Simulation summary

1. alpha-carbon tetrafluoride: HSE06+D3 (remark: doubtful: two programs disagree under rVV10) cell volume per atom 13.4 Å3/atom; vs experimental value: volume 13.28 Å³/atom (diffraction)
2. AlMo3 [Immm]: EAM (force field) lowest ω_opt(Γ) (< 0 if imaginary) 137.1 cm⁻¹